crystal; symmetry; case; method; remark; calculated band gap [eV]; measured
crednerite CuMnO₂; -; -; PBE; not the ground state; 0.00; -
triclinic ScAlGa₆O₁₂; #1; +0.75% biaxial strain in the (001) plane; r2SCAN; -; 3.06; -
trigonal ordered CdS₀.₅Se₀.₅; #156; -; HSE06@PBE; -; 1.44; -
rhombohedral Li₂BiNbO₆; #148; at 2 GPa; PBEsol; -; 1.32; -
orthorhombic MgZn₂O₃; #36; -; HSE06@PBE; -; 3.08; MgZn2O3 (alloy, P63mc): band gap = 3.99 eV (film, optical transmission)
orthorhombic Mo₃VS₂Te₆; #25; -; rev-vdW-DF2; -; 0.00; -
rhombohedral ordered AgSe₀.₅Te₀.₅; #166; -; PBE; -; 0.00; -
hexagonal NbMoAs₂; #187; +3.6% shear strain between [1-100] and [11-20]; PBE; -; 0.00; -
trigonal Ta₂WNbP₄; #156; -; r2SCAN; -; 0.00; -
cubic SnO₂; #227; -; B3LYP; -; 3.16; SnO2 (rutile, P42/mnm): band gap = 3.8 eV (powder, UV-vis-NIR diffuse reflectance)
Ta2W2CN3; Imm2; -; WC; -; 0.00; -
cubic ordered Al₀.₇₅In₀.₂₅P; #215; -0.5% uniaxial strain along [001]; B3LYP; -; 3.00; -
BaCaTi2O6; P4mm; on the lattice of BaSrTi2O6; RPBE; -; 1.66; -
monoclinic InGa₃Al₂As₆; #5; -; PBE; -; 0.53; -
Mg4GeSiO8; P3m1; +1.6% uniaxial strain along [0001], other dimensions held; rev-vdW-DF2; -; 3.85; -
pyrite-type CdSe2; Pa-3; -; HSE06@PBE; -; 1.54; -
rhombohedral ZrBr; #166; -; optB88-vdW; -; 0.00; -
tetragonal Ti₂Sn₃O₁₀; #136; -; HSE06; -; 3.38; -
β-Si3N4; P63/m; -1.2% uniaxial strain along [1-100]; HSE06@PBE; -; 5.72; unstrained Si3N4 (amorphous): band gap = 5.0 eV (approximate value)
hexagonal VW₄N₅; #187; -2.25% biaxial strain in the (0001) plane; PBEsol; -; 0.00; -
InPt2; Fd-3m; -; PBEsol; -; 0.00; -
YAl3Ga2N6; P3m1; -2.4% biaxial strain in the (0001) plane; SCAN; -; 0.59; -
tetragonal Sr₂HfRuO₆; #87; on the lattice of Sr2TiRuO6; PBEsol; -; 0.00; -
rhombohedral ordered GeSe₀.₄Te₀.₆; #166; at 1 GPa; r2SCAN; doubtful: the gap is so narrow that the bands may be crossed or inverted; 0.14; -